formula, symmetry, case, lab value, theory, volume [Å³/atom]
triclinic Nb2I5Br3, P1, -, -, r2SCAN+rVV10, 34
ilmenite-type LiNbO3, -, -, volume = 11.26 Å³/atom (diffraction), r2SCAN, 11
cubic BaRh4Sb12, Im-3, -, -, r2SCAN, 25
elpasolite Rb2NaLuF6, -, -, -, r2SCAN+rVV10, 16
MoFeP, P-62m, no spin, -, r2SCAN, 12
orthorhombic SrB4O7, Pmn2_1, -, volume = 8.37 Å³/atom (diffraction), r2SCAN, 8
monoclinic RbUF4, P2_1/m, -, -, r2SCAN, 17
NaBiTi2O6, R3, -, -, r2SCAN+rVV10, 12
tetragonal Sr3BN3, P4/mmm, -, -, r2SCAN+rVV10, 17
trigonal IrTeI, P3m1, -, -, rev-vdW-DF2, 28
monoclinic FeO(SO4), C2/c, -, -, r2SCAN+U, 12
MnRu2Ga2Ge2, I41, -, -, r2SCAN, 17
tetragonal NbVO4, I4_1md, -, -, r2SCAN+U, 11
hexagonal CeBr3, P6_3/m, -, -, r2SCAN, 31
tetragonal Cs2LiAgTe4, I-4m2, -, -, r2SCAN, 36
LaRhSi, P4/nmm, -, -, r2SCAN, 22
KFe3O5, R32, -, -, r2SCAN, 12
orthorhombic LiTlF4, Cmmm, -, -, r2SCAN, 13
trigonal YAgTe2, P-3m1, -, -, r2SCAN+rVV10, 28
tetragonal LiPbIF2, P4mm, -, -, r2SCAN+rVV10, 21
triclinic Na4CuF6, P-1, -, -, r2SCAN, 13
Hf2Cr3Fe, R-3m, -, -, PBE, 15
monoclinic Ba2SrWO6, C2/m, -, -, PBEsol, 16
orthorhombic MnCoB, Amm2, -, -, r2SCAN, 10
LiSiBO4, P3121, -, LiSiBO4 (I-4): volume = 9.29 Å³/atom (diffraction), r2SCAN, 10
tetragonal Sr3Zn6Ga2Ge4, I4/mmm, -, -, r2SCAN, 20
tetragonal Na3TaS4, P-42_1c, -, -, PBE, 24
rhombohedral KYTe2, R-3m, -, -, PBE, 36
K2Nb2F11, I4/mmm, -, -, r2SCAN, 18
orthorhombic Ba2CdAs2, Cmc2_1, -, "volume = 32.18 Å³/atom (150 K, diffraction)", HSEsol, 32
tetragonal RbV2S2F, P4/mmm, -, -, r2SCAN, 20
monoclinic Sr2MnWO6, P2_1/c, -, volume = 12.92 Å³/atom (diffraction), r2SCAN+U, 13